First-principles data

According to r²SCAN, orthorhombic ordered Mg₀.₅Hg₀.₅Te (space group #31) (at 3 GPa) has a calculated energy band gap of 1.17 eV. At the PBEsol level, tetragonal ordered Mg₀.₂Cd₀.₈S (space group #119) shows a static dielectric constant ε0 of 9.0. At the EAM (force field) level, tetragonal ordered Mo₀.₅W₀.₅Pt₄ (space group #83) shows a bulk modulus B of 231 GPa. According to PBE0, monoclinic SiC (space group #12) (-1.2% uniaxial strain along [100]) has a calculated energy band gap of 1.65 eV. Experimentally, unstrained SiC (phase not stated) has a band gap of 3.26 eV. According to r²SCAN, Ir4Mg3In5 (space group P-43m) has an average DOS within approximately ±0.4 eV of the Fermi level of 0.380 states/eV per atom. At the PBEsol level, orthorhombic ordered Cd₀.₅Zn₀.₅S₀.₇₅Se₀.₂₅ (space group #35) (+1.2% uniaxial strain along [010]) shows a calculated energy band gap of 1.11 eV. According to r²SCAN, tetragonal TiCdCu₂S₄ (space group #121) has an enthalpy of formation of -0.88 eV per atom. At the GAM level, NaIrSe2 (space group P-3m1) (remark: doubtful) shows a static dielectric constant ε0 of 14.7. At the r²SCAN level, Ta5Ru3 (space group Cmmm) shows a volume per atom of 16.1 Å3/atom. According to r²SCAN, ScAuZnAl (space group F-43m) has a lowest ω_opt(Γ) (< 0 if imaginary) of 104.1 cm-1. At the evGW0@r2SCAN level, Ca2PF (space group Pmmn) (+1% biaxial strain in the (001) plane) shows a calculated energy band gap of 2.70 eV. According to HISS, hexagonal Ni₂Ge (space group #194) (-1% biaxial strain in the (11-20) plane) has a volume per atom of 11.2 Å3/atom. At the HSE06 level, cubic Ni₂Ti (space group #227) (remark: without LO-TO splitting) shows a highest phonon wavenumber at q = 0 (without LO–TO splitting) of 418 cm-1. According to GW (G₀W₀@r2SCAN), trigonal PbGaIO₆ (space group #149) has a calculated energy band gap of 4.07 eV. According to SevenNet-l3i5 (machine-learned potential), orthorhombic PbCdAg₂S₂Se₂ (space group #42) has an enthalpy of formation of -0.25 eV per atom. According to r²SCAN, tetragonal AuNiSr₄ (space group #123) has a density of 4.784 g/cm^3, a mean nearest-neighbour (NN) spacing of 3.225 Å, a cell parameter a of 5.296 Å, a unit-cell parameter c of 7.502 Å and an average nearest-neighbor distance at the 8-coordinate Ni site of 3.214 Å. According to HSE06, tetragonal AlBAs₂ (space group #115) has a calculated energy band gap of 1.39 eV. At the HISS level, TaWSiC3 (space group P3m1) shows a calculated energy band gap of 0.00 eV. At the r²SCAN level, Co5As (space group Cmmm) (remark: doubtful: it relaxed to a cell whose proportions differ from the given one's by over 8%) shows a bulk modulus B of 129 GPa. According to r2SCAN50, orthorhombic AlLuMgO₄ (space group #74) has a calculated minimum direct energy gap of 8.445 eV. At the PET-OMat-S (machine-learned potential) level, rhombohedral ordered In₀.₅Ga₀.₅P₀.₇₅As₀.₂₅ (space group #160) shows a volume per atom of 24.4 Å3/atom. According to MS1, trigonal HgAcO₆I (space group #149) has a volume per atom of 15.8 Å3/atom. At the LDA level, orthorhombic ordered Zr₀.₅Ti₁.₅N (space group #74) shows an average DOS within approximately ±0.4 eV of the Fermi level of 0.558 states/eV per atom. At the MS0 level, tetragonal BaSiN₂ (space group #122) shows a volume per atom of 14.4 Å3/atom. As measured, BaSiN2 (Cmce) has a volume of 15.09 Å³/atom (150 K, diffraction). At the LDA level, monoclinic ordered MgGe₂Te₀.₅SSe₁.₅ (space group #8) (remark: doubtful: it includes the strain energy of another functional's geometry) shows an enthalpy of formation of -0.55 eV per atom. At the PBEsol level, monoclinic Ba₆SSe₃Te₂ (space group #12) shows a transverse acoustic velocity vT in polycrystalline form of 2.042 km/s and a Debye temperature derived from elastic moduli of 203.3 K. According to r²SCAN, rhombohedral RhRbSe₂ (space group #160) has a volume per atom of 24.2 Å3/atom. At the SOGGA level, tetragonal NiMgO₂ (space group #123) (remark: doubtful) shows a lowest ω_opt(Γ) (< 0 if imaginary) of 209.8 cm-1. At the vdW-DF-C09 level, rhombohedral ordered Sr₀.₅Ca₀.₅O (space group #166) shows an enthalpy of formation of -3.31 eV per atom. According to PBEsol, CaY2O4 (space group Cmcm) has a calculated energy band gap of 3.10 eV. According to PBEsol, rhombohedral ZrBi₂SrO₆ (space group #148) has a me* of 0.67 m_e. According to HSE06, tetragonal Nb₂HfN (space group #129) (+3% biaxial strain in the (001) plane, other dimensions held) has a calculated energy band gap of 0.00 eV.